First-principles data

* WRu2Zn in Fm-3m: vdW-DF3-opt1 (remark: without LO-TO splitting) highest Γ-point phonon frequency 243 1/cm
* HgZn3SeTe3 in R3m: r2SCANh cell volume per atom 29 Å3/atom
* scheelite-type hafnium germanate, -1.2% uniaxial strain parallel to [100]: PBEsol cell volume per atom 10 Å3/atom; vs experimental value: unstrained HfGeO4 (I41/a): volume = 10.34 Å³/atom (diffraction)
* Ba2PdPtGe6 in Amm2: HSE06 calculated band gap 0.0 eV
* V4GaGe in P4/mmm, +1% biaxial strain in the (001) plane: r2SCAN min. optical phonon freq. at Γ (imag. as negative) 131.4 1/cm
* C7 Mo2 Si2 Ti3 in R3m, (0001) plane strained biaxially by -0.75%: HSE06 cell volume per atom 12 Å3/atom
* Sc1 Y1 Zn4 in C2/m: PBEsol (remark: without LO-TO splitting) highest Γ-point phonon frequency 224 1/cm
* Rb2CdF2Br2 in I4/mmm: WC (remark: without LO-TO splitting) highest Γ-point phonon frequency 293 1/cm
* B1 Ga2 In2 N5 in Imm2: vdW-DF-C09 (remark: doubtful: it includes the strain energy of another functional's geometry) formation energy -0.4 eV per atom
* Br2 Ca1 F4 Sb1 Tl1 in C2: HSE06 calculated band gap 3.9 eV
* Al1 Nb1 in Fd$\bar{3}$m, lattice parameters set to WAl values: r2SCAN+D3(BJ)-ATM electronic DOS in a window of about ±0.2 eV centered on the Fermi energy 0.688 states/eV per atom
* Ag1 Au1 Cs6 O2 in P$\bar{6}$m2: SevenNet-0+D3(BJ) (machine-learned potential) formation energy -0.7 eV per atom
* BaRh2GeP in Fmm2: HSE06 cell volume per atom 21 Å3/atom
* Al2 As1 In4 Sb5 in P3m1, (0001) plane strained biaxially by -2%: PET-OMat-S (machine-learned potential) E(ε) − E(0) 7.567 meV atom⁻¹, mean in-plane stress (negative in compression) -1.868 GPa
* perovskite potassium tantalate, +3.6% [110]/[001] shear strain: TASK calculated band gap 3.1 eV; vs experimental value: unstrained KTaO3 (Pm-3m): band gap = 3.6 eV (powder, diffuse reflectance absorption spectroscopy)
* Bi1 Rb1 Se1 Te1 in R3m: PBEsol conduction-band effective mass 0.14 mₑ